Calculated properties

[PBEsol] tetragonal Ag1 Ge1 Zr1 in #139, +1% uniaxial strain along [110], other dimensions held: N(E) within ~0.2 eV of EF = 0.289 states/eV per atom, strain energy per atom = 1.441 meV/atom, uniaxial tensile stress (negative in compression) = 2.795 GPa
[PBEsol] tetragonal Ba2 Fe1 Mo1 Se6 in #87, at 4.5 GPa (remark: doubtful): relative volume variation = -6.977 %
[PBEsol+D3(BJ)] InGa in Aem2, +1.2% uniaxial strain along [001]: N(E) within ~0.2 eV of EF = 0.223 states/eV per atom
[PET-MAD-S 1.6+D3(BJ) (machine-learned potential)] monoclinic ordered Bi2S1.5Te1.5 in #12: cell volume per atom = 31 Å^3/atom
[r2SCAN] tetragonal Bi1 Mn2 O10 Pb5 in #139: maximum spin magnetic moment on a single atom = 3.400 Bohr magnetons
[MEAM (force field)] tetragonal Co1 Fe2 Mn1 Ni8 in #123, -4.5% uniaxial strain along [001]: strain energy per atom = 12.72 meV/atom, uniaxial tensile stress (negative in compression) = -7.795 GPa
[AM05] rock-salt silver monobromide in #225: cell volume per atom = 23 Å^3/atom; vs experiment: volume = 24.04 Å³/atom (diffraction)
[PBEsol] tetragonal CuS (cupric sulfide) in #131, +2% biaxial strain in the (001) plane: cell volume per atom = 18 Å^3/atom; vs experiment: unstrained CuS (P63/mmc): volume = 17.01 Å³/atom (diffraction)
[PBEsol] cubic ordered Mg0.25Zn0.75Se in #221: longitudinal wave velocity of the polycrystalline aggregate = 4.713 km s⁻¹, isotropic aggregate VS = 2.546 km s⁻¹, θD from elastic constants = 318.6 K
[PBEsol] hexagonal Ag3 Si2 Y1 in #191: formation energy from the elements = -0.2 eV/atom
[SevenNet-l3i5+D3(BJ) (machine-learned potential)] tetragonal In2 Lu1 O6 Sc1 in #121: lowest ω_opt(Γ) (< 0 if imaginary) = -322.4 cm-1
[r2SCAN] Fe4Se3F5 in Cmcm (remark: not the ground state): magnetic moment per atom = 1.3 μ_B/atom
[PET-OMat-S (machine-learned potential)] cubic Mn1 Os1 V1 Zr1 in #216: Voigt-Reuss-Hill Poisson ratio ν_VRH = 0.333, longitudinal wave velocity of the polycrystalline aggregate = 5.373 km s⁻¹, isotropic aggregate VS = 2.691 km s⁻¹, θD from elastic constants = 365.1 K
[MACE-MPA-0 (machine-learned potential)] LiNbO3-type magnesium titanium trioxide: compression modulus = 155 GPa; vs experiment: MgTiO3 (R-3): bulk modulus = 161 GPa (single crystal, high-pressure single-crystal X-ray diffraction)
[PBEsol] orthorhombic Pt1 Si2 Zr1 in #26: formation energy from the elements = -0.7 eV/atom
[CHGNet 0.3.0 (machine-learned potential)] orthorhombic Nb1 Si6 Ta2 in #21, -1.5% biaxial strain in the (001) plane: cell volume per atom = 14 Å^3/atom
[rev-vdW-DF2] hexagonal Hf1 Se1 Te1 in #187, -1.5% biaxial strain in the (0001) plane: cell volume per atom = 27 Å^3/atom
[PET-OMat-S (machine-learned potential)] monoclinic Hf1 S2 Se2 Sn1 in #5 (remark: without LO-TO splitting): highest phonon wavenumber at q = 0 (without LO–TO splitting) = 352 cm-1
[PBE] trigonal ordered Sn0.0625Ge0.5625Si0.375 in #156, +2.4% biaxial strain in the (0001) plane: cell volume per atom = 24 Å^3/atom
[HSE06] tetragonal Al1 Ir1 Ru1 Ti1 in #99, +2% uniaxial strain along [110]: calculated band gap Eg = 0.0 eV
[PET-OMat-S (machine-learned potential)] tetragonal Hf1 N2 Nb1 in #123, +2% uniaxial strain along [100]: strain energy per atom = 3.459 meV/atom, uniaxial tensile stress (negative in compression) = 4.841 GPa
[r2SCAN] rhombohedral Ag1 F2 Li1 in #166: hole conductivity effective mass (directional harmonic mean) = 1.047 m_e
[PBE] cubic perovskite barium metastannate, started as Pmmm: energy relative to the Pm-3m phase = 0.00 meV/atom
[PBEsol] Ta3WS8 in Cmmm: formation energy from the elements = -0.8 eV/atom
[PBEsol] orthorhombic Hf1 O8 Ti1 Zr2 in #21, -2% biaxial strain in the (001) plane: lattice parameter a = 5.449 Å, lattice parameter b = 10.18 Å, unit cell dimension c = 5.703 Å, density = 5.635 g/cm^3, nearest-neighbor distance averaged over all atoms = 1.999 Å, smallest first-neighbour distance of titanium = 1.956 Å
[LDA] Zr3TiSe8 in P-43m: formation energy from the elements = -1.1 eV/atom
[r2SCAN] trigonal C5 Ge3 Sn4 Ta4 in #156 (remark: doubtful: it includes the strain energy of another functional's geometry): formation energy from the elements = 0.4 eV/atom
[SevenNet-0 (machine-learned potential)] orthorhombic Hf7 Sr1 in #25, +0.75% biaxial strain in the (001) plane (remark: doubtful: it relaxed to a cell whose proportions differ from the given one's by over 8%): cell volume per atom = 25 Å^3/atom
[WC] monoclinic Hf1 O8 Si1 Zr2 in #8, on the lattice of HfZr2TiO8: calculated band gap Eg = 3.4 eV
[rVV10] PbMgSeTe in R3m: single-crystal elastic constant C13 = 22.03 GPa, single-crystal elastic constant C33 = 70.66 GPa, single-crystal elastic constant C44 = 6.95 GPa
[rSCAN] Sr4MoWCr2O12 in I4/mmm (remark: not the ground state; doubtful): calculated band gap Eg = 0.0 eV
[PBE] orthorhombic Br3 Cl3 Os1 Rb2 in #42: N(E) within ~0.2 eV of EF = 0.571 states/eV per atom, spin polarization ratio near the Fermi energy = -99.87 %, maximum spin magnetic moment on a single atom = 1.468 Bohr magnetons